Calculated properties

Q: What does DFT-r2SCAN give for ordered NiGe0.25Si0.75 (No. 146) (+1% (0001) biaxial strain, out-of-plane dimension fixed)?
A: The computed Eg is 0.0 eV.

Q: What does DFT-PBE give for TiWO4 (No. 13)?
A: The lattice constant a is 4.741 Å, the lattice parameter b is 5.644 Å, the c-axis length is 4.894 Å, the ρ is 7.509 g/cm^3, the ⟨dNN⟩ is 1.946 Å and the angle β between the conventional lattice vectors a and c is 93.03 °.

Q: What does DFT-PBE give for ordered Cd0.5Hg0.5S0.5Se0.5 (No. 156) (remark: doubtful)?
A: The arithmetic mean of the Voigt and Reuss shear moduli is 14.15 GPa, the Young's modulus (Voigt–Reuss–Hill average) is 38.60 GPa, the stiffness matrix element C11 is 66.84 GPa, the stiffness matrix element C12 is 41.23 GPa, the stiffness matrix element C13 is 32.65 GPa and the stiffness matrix element C33 is 78.20 GPa.

Q: What does SevenNet-l3i5 (machine-learned potential) give for AuLiB2C2 (No. 164)?
A: The arithmetic mean of the Voigt and Reuss shear moduli is 49.07 GPa, the Young's modulus (Voigt–Reuss–Hill average) is 128.5 GPa, the stiffness matrix element C11 is 481.2 GPa, the stiffness matrix element C12 is 198.3 GPa, the stiffness matrix element C13 is -8.77 GPa and the stiffness matrix element C33 is 89.72 GPa.

Q: What does DFT-r2SCAN give for Ir3MnO4F6 (No. 225)?
A: The largest local spin magnetic moment μ_spin is 4.670 Bohr magnetons.

Measurements on AlAs (F-43m) find a smallest direct gap of 3.13 eV (Gamma-Gamma).
Q: What does GW (G₀W₀@LDA) give for AlAs?
A: The computed minimum direct energy gap is 2.728 eV.

Task: estimate the PET-OMat-S (machine-learned potential) result for La2FeAlO6 (R-3).
Answer: arithmetic mean of the Voigt and Reuss shear moduli 89.02 GPa and Young's modulus (Voigt–Reuss–Hill average) 182.6 GPa

Q: What does HSE06@PBE give for a sheet of SnPtS4 (+2.4% biaxial strain in its plane)?
A: The EA is 4.6 eV.

Q: What does DFT (LDA) give for W2MoReS8 (P3m1) (+1.5% shear strain between [1-100] and [0001])?
A: The mean density of states in a window of roughly ±0.4 eV centred on EF is 0.293 states/eV per atom.

Q: What does DFT-r2SCAN give for In3NPAs (No. 156)?
A: The ρ is 5.606 g/cm^3, the ⟨dNN⟩ is 2.392 Å, the lattice constant a is 4.022 Å, the c-axis length is 19.64 Å and the d_avg (In site to first-shell neighbours) is 2.462 Å.

Task: estimate the DFT-PBE result for Sr2HfZrO6 (P4/mbm) (-1.2% biaxial strain in the (001) plane).
Answer: out-of-plane strain normal to (001) 0.647 %

Q: What does DFT-PBEsol give for B3As2Sb (No. 156) (uniaxial strain ε = -1.6% along [0001])?
A: The ⟨ε⊥⟩ is 0.213 %.

Task: estimate the LAK result for BiPb2ScO6 (No. 38).
Answer: atomic volume 15 Å³ per atom

When CrNaSi2O6 (C2/c) is measured, the volume is 10.47 Å³/atom (diffraction).
Q: What does PBE+U give for CrNaSi2O6 pyroxene?
A: The atomic volume is 11 Å³ per atom.

Task: estimate the PBE+D3(BJ) result for Al3B5N8 (No. 156).
Answer: atomic volume 10 Å³ per atom

Q: What does HSE06@PBE give for Se2SiO6 (P21/c)?
A: The computed Eg is 5.8 eV.

When unstrained CoCO3 (R-3c) is measured, the volume is 9.39 Å³/atom (diffraction).
Task: estimate the CHGNet 0.3.0 (machine-learned potential) result for CoCO3 (R-3c) (-1.5% uniaxial strain along [0001]).
Answer: atomic volume 10 Å³ per atom

In the lab, unstrained AlN (P63mc) shows a band gap of 6.1 eV.
Q: What does DFT-HSE06 give for AlN (-2.25% strain along the [11-20] axis, no transverse cell relaxation)?
A: The computed minimum direct energy gap is 5.834 eV.

Task: estimate the PET-OMAD-S (machine-learned potential) result for cubic CsPbBr3 (Pm-3m) (-1.5% uniaxial strain along [110]).
Answer: lowest optical phonon frequency at Γ (imaginary shown as negative) -25.66 cm^-1

Experiment gives ZnSe (F-43m) a band gap of 2.69 eV.
Q: What does DFT-HSE06 give for ZnSe?
A: The computed minimum direct energy gap is 2.519 eV.

Q: What does DFT-PBE give for Ti2TaWCo8 (R3m) (+1% biaxial strain in the (0001) plane)?
A: The out-of-plane strain normal to (0001) is -0.656 %.

Measurements on unstrained ScTe (P63/mmc) find a volume of 24.71 Å³/atom (293 K, diffraction).
Task: estimate the PET-MAD-S 1.6 (machine-learned potential) result for ScTe (No. 194) (uniaxial strain ε = +2% along [0001]).
Answer: atomic volume 26 Å³ per atom

Task: estimate the PW91 result for ordered PbHf0.5Ti0.5O3 (No. 225) (remark: doubtful).
Answer: CBM effective mass 0.80 m_0

Task: estimate the PET-OMat-S+D3(BJ) (machine-learned potential) result for ordered Ta0.5Nb0.5VO5 (No. 6).
Answer: lowest optical phonon frequency at Γ (imaginary shown as negative) -418.7 cm^-1

Task: estimate the DFT-PBE result for Ni3Nd2LuSi6 (No. 65) (remark: 4f levels left out).
Answer: computed gap between occupied and unoccupied bands at the sampled k-points (may overestimate the band gap, reported as 0 below 0.1 eV) 0.00 eV

Task: estimate the rSCAN result for InGaSbBi (No. 160) (under biaxial strain of +3% in the (10-10) plane).
Answer: mean density of states in a window of roughly ±0.2 eV centred on EF 0.088 states/eV per atom

Q: What does revPBE+SOC give for a 2D slab of SbP (biaxially strained in plane by +1.5%) (remark: doubtful)?
A: The ionization energy is 4.2 eV.

Task: estimate the PBE+D3(BJ) result for ordered InTe0.5Se0.5 (No. 160).
Answer: arithmetic mean of the Voigt and Reuss shear moduli 14.46 GPa, Young's modulus (Voigt–Reuss–Hill average) 36.43 GPa, stiffness matrix element C11 56.96 GPa, stiffness matrix element C12 17.70 GPa, stiffness matrix element C13 12.94 GPa and stiffness matrix element C33 34.27 GPa

In the lab, Rh (Fm-3m) shows a volume of 13.75 Å³/atom (diffraction).
Q: What does revPBE give for Rh (Fm-3m)?
A: The atomic volume is 14 Å³ per atom.

When unstrained GaN (hexagonal, P63mc) is measured, the band gap is 3.4 eV.
Q: What does HSE06@PBE give for GaN (+1% strain along the [11-20] axis, no transverse cell relaxation)?
A: The computed Eg is 2.8 eV.

Task: estimate the SevenNet-0 (machine-learned potential) result for BaPbSn2O6 (P4/mmm).
Answer: lowest optical phonon frequency at Γ (imaginary shown as negative) -87.38 cm^-1

Task: estimate the revPBE result for NbK6SbSe8 (No. 146).
Answer: computed minimum direct energy gap 1.623 eV